compound & symmetry & method & mean atomic volume [Å3/atom] & expt. \\
\hline
antiperovskite InHo$_3$N & - & r2SCAN & 21.6 & volume = 21.59 Å³/atom (diffraction) \\
RhMn$_2$Ge$_3$ & Cmmm & r2SCAN & 16.0 & - \\